[HISS] In3Ir2, (0001) film, about 11 Å thick, with Ga for the outermost In: calculated band gap Eg = 0.00 eV
[rMS-RPBEl] Sc2SiGe [Pm]: calculated band gap Eg = 0.00 eV
[r2SCAN meta-GGA] trigonal ordered LiNbSe1.5S0.5 [P3m1]: calculated band gap Eg = 0.74 eV
[r2SCAN meta-GGA] LaNi2In [P63/mmc], (11-20) surface, 11.0 Å film: calculated band gap Eg = 0.00 eV
[DFT (PBEsol)] monoclinic Pb5S4SeSnTe [Pm]: calculated band gap Eg = 0.00 eV
[vdW-DF3-opt2] TiMo2NbC4 [C2/m], (010) surface, 7.7 Å film: calculated band gap Eg = 0.00 eV
[HSE06 hybrid DFT] trigonal C4SiTa2Zr [P3m1], (11-20) surface, 8.4 Å film: calculated band gap Eg = 0.00 eV
[HISS] NiSi2, (311) film, about 15 Å thick, with Sn for the outermost Si: calculated band gap Eg = 0.00 eV
[HSE06 hybrid DFT] monoclinic As2Nb [C2/m], (1 0 0) surface, 4.1 Å film: calculated band gap Eg = 0.00 eV [experimental value: bulk As2Nb (C2/m): band gap 0 eV (a metal, no gap)]
[HSE06 hybrid DFT] Ge2W, (101) film, about 12 Å thick, with As for the outermost Ge: calculated band gap Eg = 0.00 eV
[HSE06 hybrid DFT] rhombohedral PbSSrTe [R3m]: calculated band gap Eg = 2.31 eV
[DFT (PBEsol)] rhombohedral CsHSe [R3m], (11-20) surface, 14.0 Å film: calculated band gap Eg = 2.67 eV
[HSE06 hybrid DFT] monoclinic Br2I2In2Sn [C2/m], (0 0 1) surface, 15.0 Å film: calculated band gap Eg = 2.04 eV
[DFT (PBEsol)] KNO2 [P21/c]: calculated band gap Eg = 2.56 eV
[r2SCAN+rVV10] tetragonal Ge2Mn2Zr [I4/mmm], (1 0 0) surface, 5.6 Å film: calculated band gap Eg = 0.00 eV
[r2SCAN+SOC] monoclinic Ca3Pd4Sn2 [C2/m], (0 1 0) surface, 6.8 Å film: calculated band gap Eg = 0.00 eV
[HSE06 hybrid DFT] tetragonal Hf4MoPd3 [P4/mmm]: calculated band gap Eg = 0.00 eV
[HSE12] Ba4PbAt4, (001) film, about 11 Å thick (on the ordered crystal's own axes), with I for the outermost At: calculated band gap Eg = 0.95 eV
[DFT (PBEsol)] Au2La, (110) film, about 8 Å thick, with Cu for the outermost Au: calculated band gap Eg = 0.00 eV
[r2SCAN+SOC] cubic AgCuLaY [F-43m], (1 1 0) surface, 7.6 Å film: calculated band gap Eg = 0.00 eV
[HSE06 hybrid DFT] L12 Cu3Zn: calculated band gap Eg = 0.00 eV
[r2SCAN meta-GGA] spinel Cr2Se4Zn: calculated band gap Eg = 0.53 eV [experimental value: band gap 1.3 eV (295 K, optical)]
[HISS] orthorhombic Ca3InN3 [Cmcm], (0 0 1) surface, 7.5 Å film: calculated band gap Eg = 1.55 eV
[HSE06 hybrid DFT] tetragonal AlHf5Pb2 [I4/mcm], (1 0 1) surface, 7.4 Å film: calculated band gap Eg = 0.00 eV